| compound | symmetry | case | observed | theory | remark | result |
|---|---|---|---|---|---|---|
| CoAu$_2$CuBi$_2$ intermetallic | #12 | - | - | GGA-PBEsol | - | volumetric mass density 13.47 g/cc; mean nearest-neighbour distance 2.671 Å; cell length a 6.034 Å; b-axis lattice constant 12.64 Å; c 4.160 Å; angle β between the conventional lattice vectors a and c 133.5 ° |
| SnI$_4$ (tin iodide) | #121 | - | SnI4 (Pa-3): volume 46.07 Å³/atom (diffraction) | HSE06+D3 | - | V/N 51.6 Å³/atom |
| ordered InSb$_{0.5}$As$_{0.5}$ | #187 | - | - | LDA | - | DOS within ~0.4 eV of E$_F$ 0.471 states/eV per atom |
| Sc$_3$CuO (scandium copper oxide) | #63 | - | - | SOGGA | - | DOS within ~0.2 eV of E$_F$ 0.875 states/eV per atom |
| O$_7$P$_2$Pb$_2$ | #12 | - | - | mBJ | - | strong-absorption onset (α = 10 μm⁻¹) 5.536 eV; reflectivity R(λ = 589 nm) 7.464 %; refractive index at 589 nm 1.752; extinction coefficient k at 589 nm 0.000; refractive index at 193 nm 2.221; extinction coefficient k at 193 nm 0.426 |
| Pt$_2$Cu$_3$Al$_5$ intermetallic | #123 | +3.6% uniaxial deformation along [110], cell otherwise fixed | - | MACE-MPA-0 (machine-learned potential) | - | strain energy 8.730 meV atom⁻¹; applied uniaxial stress (σ > 0 for tension) 5.227 GPa |
| Al$_2$S$_5$SeZn$_3$ | #146 | - | - | GGA-PBEsol | - | electron effective mass 0.21 m0 |
| 4H-SiC | P63mc | +4.5% shear strain between [1-100] and [11-20] | unstrained SiC (3C, F-43m): smallest direct gap 6.0 eV (298 K) | GW (G₀W₀@r2SCAN) | - | calculated direct band gap 4.333 eV |
| C$_6$H$_8$Bi$_8$S$_8$ | #12 | at 3 GPa | - | TASK | doubtful: the cells may differ in a second way, such as a distortion that only some of them made, so their differences needn't come from the stated change | DOS within ~0.4 eV of E$_F$ 0.221 states/eV per atom |
| LiLaNiSi (lithium lanthanum nickel silicide) | #216 | - | - | LDA | - | calculated direct band gap 0.724 eV |
| Ni$_{12}$AlSi$_3$ (nickel aluminum silicide) | #123 | uniaxial strain ε = +3% along [001] | - | GGA-PBEsol | - | DOS within ~0.4 eV of E$_F$ 0.814 states/eV per atom; strain energy 6.034 meV atom⁻¹; applied uniaxial stress (σ > 0 for tension) 6.450 GPa |
| Co4Pd3Ni2 | C2/m | - | - | HSE06 | - | magnetic moment 1.20 Bohr magnetons per atom |
| RuAgCu2 | P2/m | +3.6% biaxial strain in the (001) plane | - | GGA-PBEsol | - | V/N 13.9 Å³/atom |
| NbRh intermetallic | #51 | - | - | RPA@r2SCAN | - | ΔH$_f$ -0.41 eV atom⁻¹ |
| Pd$_2$AuAgSn$_4$ intermetallic | #164 | uniaxial strain ε = +1.5% along [0001] | - | GGA-PBEsol | - | V/N 21.1 Å³/atom |
| La$_3$Mg$_4$Sc intermetallic | #123 | - | - | r²SCAN | - | DOS within ~0.2 eV of E$_F$ 1.090 states/eV per atom |
| FeCoPtNi intermetallic | #10 | - | - | EAM (force field) | - | lowest zone-center optical phonon frequency (negative if imaginary) 73.37 cm^-1 |
| Co$_3$Ni intermetallic | #166 | under biaxial strain of +3% in the (0001) plane | - | LDA+SOC | - | DOS within ~0.2 eV of E$_F$ 1.232 states/eV per atom; largest local spin magnetic moment μ$_{spin}$ 1.597 μB; largest orbital moment magnitude on any atom 0.078 μB |
| MgZn$_2$HgSe$_4$ (magnesium zinc mercury selenide) | #40 | - | - | PET-OMAD-S (machine-learned potential) | - | V/N 24.7 Å³/atom |
| α-CF$_4$ | #15 | at 8 GPa | - | mBEEF | - | calculated band gap E$_g$ 11.57 eV |
| Ge$_2$H$_6$O$_2$S | #63 | - | - | r2SCAN+D3(BJ) | - | electron effective mass 0.78 m0 |
| In2Cu3SnSb3 | Cm | +1.5% uniaxial strain along [010] | - | r²SCAN | doubtful | DOS within ~0.2 eV of E$_F$ 0.433 states/eV per atom |
| CrV$_2$MoN$_4$ (chromium vanadium molybdenum nitride) | #164 | - | - | r²SCAN | - | cell length a 2.755 Å; c 10.69 Å; volumetric mass density 7.226 g/cc; mean nearest-neighbour distance 2.062 Å; shortest bond length from V to its first coordination sphere 2.048 Å; maximum first-shell V–neighbour separation r$_{max}$ 2.049 Å |
| W2MnPd9 | P4/mmm | - | - | PET-OMat-S (machine-learned potential) | - | ΔH$_f$ -0.08 eV atom⁻¹ |
| HfO$_2$ (hafnium oxide) | #60 | uniaxial strain ε = -1.5% along [001] | unstrained HfO2 (phase not stated): band gap 5.8 eV (approximate) | GW (G₀W₀@r2SCAN) | - | calculated band gap E$_g$ 6.81 eV |
| hexagonal CaH$_2$ | - | initial symmetry P63/mmc | CaH2 (Pnma): volume 12.23 Å³/atom (293 K, diffraction) | GGA-PBEsol | - | V/N 10.7 Å³/atom |
| BiS$_3$Sb$_2$ScTe$_3$ | #6 | - | - | mTASK | - | reflectivity R(λ = 589 nm) 44.17 %; refractive index at 589 nm 4.680; extinction coefficient k at 589 nm 1.126; refractive index at 193 nm 1.001; extinction coefficient k at 193 nm 1.852 |
| Cd$_2$Ge$_2$SeTe$_3$ | #156 | same cell size and shape as Ge$_2$Zn$_2$SeTe$_3$ | - | HSE06 | - | calculated band gap E$_g$ 0.00 eV |
| RbSbV2O6 | I-42m | at 6 GPa | - | WC | - | magnetic moment 0.19 Bohr magnetons per atom |
| La2Ir4GaSn3 | P-4m2 | - | - | GGA-PBEsol | - | DOS within ~0.2 eV of E$_F$ 0.660 states/eV per atom |
| C12H30I4N2 | C2/m | at 1.5 GPa | - | HISS+SOC | doubtful | hole effective mass (harmonic mean over directions) 1.661 m0 |
| AgGa$_3$PdRhY$_3$ | #174 | uniaxial strain ε = +1.5% along [11$\bar{2}$0] | - | v2-sregTM | - | DOS within ~0.2 eV of E$_F$ 0.784 states/eV per atom |